Computed values

According to r2SCAN+rVV10, LiSnAsTe (I2_12_12_1) has a volume per atom of 29.2 A^3/atom.
According to DFT (PBEsol), TaFe2Be3 (P6/mmm) has a volume per atom of 10.3 A^3/atom.
At the r2SCAN+rVV10 level, AgGaP2S6 (C2) shows a volume per atom of 20.6 A^3/atom.
At the r2SCAN+U level, LiMgVO4 (R-3) shows a volume per atom of 13.0 A^3/atom. Experimentally, LiMgVO4 (Cmcm) has a volume of 10.80 Å³/atom (293 K, diffraction).
According to r2SCAN+D4, LaBiO2I2 (P4mm) has a volume per atom of 25.8 A^3/atom.
At the r2SCAN+rVV10 level, Ge20Sb3I4 (Pm-3n) shows a volume per atom of 23.9 A^3/atom.
At the DFT (r2SCAN) level, NaY11Zr3TcO24 (P1) shows a volume per atom of 14.6 A^3/atom.
At the r2SCAN+rVV10 level, Cs12(HF)(SH)6(SeH)4Te (Pm) shows a volume per atom of 27.4 A^3/atom.
At the DFT (r2SCAN) level, Ca2ZnTiO5 (Ima2) shows a volume per atom of 12.4 A^3/atom.
According to DFT (r2SCAN), LuMgCu (P-62m) has a volume per atom of 20.1 A^3/atom.
At the r2SCAN+rVV10 level, KYNb3Cl13 (P3) shows a volume per atom of 24.9 A^3/atom.
At the DFT (r2SCAN) level, Na2CaPd2 (Immm) shows a volume per atom of 23.0 A^3/atom.
At the DFT (r2SCAN) level, Sc5AgHg2 (I4/mcm) shows a volume per atom of 21.8 A^3/atom.
At the r2SCAN+rVV10 level, TaHO2 (R3m) shows a volume per atom of 9.7 A^3/atom.
According to DFT (r2SCAN), PbGeO3 (R-3) has a volume per atom of 16.1 A^3/atom. In experiments on PbGeO3 (P2/c), the volume is 15.95 Å³/atom (diffraction).
According to DFT (r2SCAN), Li2Si2O5 (Pbcn) has a volume per atom of 11.0 A^3/atom. As measured, Li2Si2O5 (Pbcn) has a volume of 11.06 Å³/atom (diffraction).
At the DFT (r2SCAN) level, LiAlMo2N4 (Pnnm) shows a volume per atom of 9.0 A^3/atom.
According to r2SCAN+rVV10, B2TeF6 (P4_1) has a volume per atom of 17.0 A^3/atom.
According to DFT (r2SCAN), Mo13Se25 (R3) has a volume per atom of 22.1 A^3/atom.
At the DFT (r2SCAN) level, NaB4N4H (P2_1/c) shows a volume per atom of 10.7 A^3/atom.
According to DFT (r2SCAN), Cs2KLaF6 (P2_1/c) has a volume per atom of 22.7 A^3/atom.
According to r2SCAN+rVV10, Ca6Cd2As2S5 (R-3m) has a volume per atom of 23.3 A^3/atom.
At the DFT (r2SCAN) level, CuAlTe2 (I-42d) shows a volume per atom of 27.4 A^3/atom.
According to r2SCAN+rVV10, NaLa3Ga4 (Pmmn) has a volume per atom of 27.4 A^3/atom.
According to DFT (r2SCAN), NiRh2Bi6 (P21/c) has a volume per atom of 24.6 A^3/atom.
At the DFT (r2SCAN) level, Fe5Co4Si (Cmmm) shows a volume per atom of 11.3 A^3/atom.
At the DFT (r2SCAN) level, YbAgGa2 (Pnma) shows a volume per atom of 19.2 A^3/atom.
At the hybrid DFT (HSE06) level, FeMoO4 (P-43m) shows a volume per atom of 13.5 A^3/atom.
At the DFT (r2SCAN) level, WSe (P6_3/m) shows a volume per atom of 24.7 A^3/atom.
At the r2SCAN+rVV10 level, PrCdPSe (P3m1) shows a volume per atom of 27.1 A^3/atom.
At the DFT (r2SCAN) level, Rh4Zr3Te4 (I-42m) shows a volume per atom of 22.5 A^3/atom.
According to r2SCANh, Cs8PtSn7I8O48 (P312) has a volume per atom of 18.2 A^3/atom.